DFT results

r²SCAN gives NaTlBa₂Br₆ [R3] a low-frequency dielectric constant of 7. GGA-PBEsol gives Ca3S2Te [P-3m1] a wavenumber of the lowest-lying optical phonon at the Brillouin zone centre (negative if imaginary) of 95.97 1/cm, an ε_∞ (isotropic average) of 6.043 and a mean long-wavelength refractive index of 2.458. optB88-vdW gives infinite-layer LaNiO₂ a N(E) within ~0.4 eV of E_F of 0.326 states/eV per atom and a maximum atom-resolved spin moment of 0.000 μB. GGA-PBEsol predicts that ordered V₃Al₀.₅Ga₀.₅ [Pm-3] has a heat of formation of -0.2 eV/atom. LAK predicts that FeNiF₆ [R-3] has a N(E) within ~0.2 eV of E_F of 0.485 states/eV per atom, a near-E_F spin polarization of 100 % and a maximum atom-resolved spin moment of 4.005 μB. MACE-MPA-0 (machine-learned potential) predicts that ZrNbVW [F-43m] has a polycrystalline longitudinal sound velocity of 4.275 km/s, a shear sound speed (polycrystalline) of 1.277 km/s and a Θ_D (elastic) of 167.3 K. PET-OMAD-S+D3(BJ) (machine-learned potential) predicts that AuSeBr [P-1] has a frequency of the highest optical mode at Γ in the computed cell of 255.3 1/cm. GGA-PBEsol gives ordered Mg₀.₂₅Cd₀.₇₅Se [P3m1] a wavenumber of the lowest-lying optical phonon at the Brillouin zone centre (negative if imaginary) of 27.99 1/cm, an average κ_L at 300 K of 5.486 W/(m K), a lattice thermal conductivity perpendicular to the c axis at 300 K of 5.985 W/(m K), a κ_L,c(300 K) of 4.489 W/(m K) and a mean phonon thermal conductivity κ_ph at 300 K, excluding phonon-isotope scattering of 5.610 W/(m K). r²SCAN predicts that Hg₃SSe₂ [P3m1] has a length of lattice vector a of 4.310 Å, a lattice parameter c of 21.17 Å, a D_calc of 7.720 g/cm^3, an average distance from each atom to its closest neighbor of 2.629 Å, a shortest bond length from Hg to its first coordination sphere of 2.571 Å and a longest Hg–X distance (X = first-shell neighbor) of 2.695 Å. GGA-PBEsol gives BaSrAuGe [R3m] a wavenumber of the lowest-lying optical phonon at the Brillouin zone centre (negative if imaginary) of 64.26 1/cm, a phonon-limited in-plane resistivity ρ_ab at 300 K of 98.41 μΩ-cm, a phonon-limited resistivity along the c axis at 300 K of 357.5 μΩ-cm, a λ of 0.525 and an electron mean free path at 300 K of 2.733 nm. HSE06+D3 gives HBr phase III (at 0.5 GPa) (remark: without LO-TO splitting) a highest Γ-point phonon frequency of 2416 1/cm. r2SCAN+D3(BJ) gives TiPtS3Se [P3m1] (-1.6% biaxial strain in the (0001) plane) (remark: doubtful: the gap is so narrow that the bands may be crossed or inverted) a calculated electronic band gap of 0.1 eV. HSE gives Sc₄AuIn₃ [P4/mmm] a calculated electronic band gap of 0.0 eV. optB88-vdW gives BaSrLaTaO₆ [Cm] (remark: doubtful) a harmonic mean of the directional hole effective masses of 3.362 mₑ. HSE predicts that Sr5SSe4 [I4/mmm] (at 3 GPa) has a calculated electronic band gap of 3.0 eV. GGA-PBEsol predicts that In5P4Sb [Imm2] (-3.6% biaxial strain in the (100) plane) has a calculated electronic band gap of 0.3 eV. LDA gives Co₂PdAl₃ [P4/mmm] a calculated electronic band gap of 0.0 eV. LDA gives cubic Rb₂SiF₆ a cell volume per atom of 15 Å^3/atom. rev-vdW-DF2 gives AlS [R-3m] (remark: doubtful: two programs disagree under rev-vdW-DF2) a κ_L,c(300 K) of 2.740 W/(m K). GGA-PBEsol gives YZn₂Si₂ [C2/m] a heat of formation of -0.4 eV/atom. GGA-PBEsol predicts that TaNO [C2/m] (+2.4% biaxial strain in the (100) plane) has a cell volume per atom of 14 Å^3/atom. In the lab, unstrained TaNO (C2/m) shows a volume of 13.51 Å³/atom (diffraction). r²SCAN predicts that GeSi10C [P3m1] (-1% biaxial strain in the (0001) plane) has a length of lattice vector a of 3.714 Å, a lattice parameter c of 18.52 Å, a D_calc of 2.743 g/cm^3, an average distance from each atom to its closest neighbor of 2.235 Å, a shortest bond length from C to its first coordination sphere of 1.912 Å and a longest C–X distance (X = first-shell neighbor) of 1.912 Å. r²SCAN predicts that HgSb₂S₂Cl₂ [C2/m] (on the lattice of HgSb2Se2Cl2) has a wavenumber of the lowest-lying optical phonon at the Brillouin zone centre (negative if imaginary) of -59.33 1/cm, an ε_∞ (isotropic average) of 6.484 and a mean long-wavelength refractive index of 2.546. r²SCAN predicts that ScNiC₂ [Amm2] has a N(E) within ~0.2 eV of E_F of 0.305 states/eV per atom, a mean Fermi velocity ⟨v_F⟩ of 3.352 10⁵ m/s, a direction-averaged ω_p of 3.101 eV and a direction-averaged resistivity scaling figure of merit (ρ_0λ) of 20.41 10⁻¹⁶ Ω m². r²SCAN gives Ag2SbOF5 [Imm2] a D_calc of 4.404 g/cm^3, an average distance from each atom to its closest neighbor of 1.971 Å, a length of lattice vector a of 6.537 Å, a unit-cell edge length b of 7.797 Å, a lattice parameter c of 6.635 Å and a mean bond length between the Sb site and its 6 nearest neighbours of 1.922 Å. r²SCAN predicts that HfPt2 [I4/mmm] has a length of lattice vector a of 3.439 Å, a lattice parameter c of 8.709 Å, a D_calc of 18.34 g/cm^3 and an average distance from each atom to its closest neighbor of 2.789 Å. PBEsol+SOC gives W2HfSi2C5 [P3m1] a N(E) within ~0.2 eV of E_F of 0.516 states/eV per atom. PET-OMAD-S (machine-learned potential) predicts that Nb₂MoIr [Fm-3m] has a heat of formation of -0.3 eV/atom. LDA gives ordered Pd₂In₀.₅Ga₀.₅Al₂ [C2/m] (at 9 GPa) a calculated electronic band gap of 0.0 eV. GAM gives V2C [R-3m] (on the lattice of Mo2C) a N(E) within ~0.2 eV of E_F of 1.073 states/eV per atom, a mean Fermi velocity ⟨v_F⟩ of 1.840 10⁵ m/s, a direction-averaged ω_p of 2.608 eV, an intraband plasma frequency ω_p (E ∥ ab) of 2.499 eV, a Drude ħω_p (c-axis component) of 2.812 eV and a direction-averaged resistivity scaling figure of merit (ρ_0λ) of 13.28 10⁻¹⁶ Ω m². MACE-MPA-0 (machine-learned potential) gives YRhAuIn [Pmmm] (remark: doubtful: it relaxed to a cell whose proportions differ from the given one's by over 8%) a heat of formation of -0.6 eV/atom. GGA-PBEsol gives AgLi₂PS₄ [I-42m] (+4.5% shear strain between [100] and [001]) (remark: without LO-TO splitting) a highest Γ-point phonon frequency of 524 1/cm.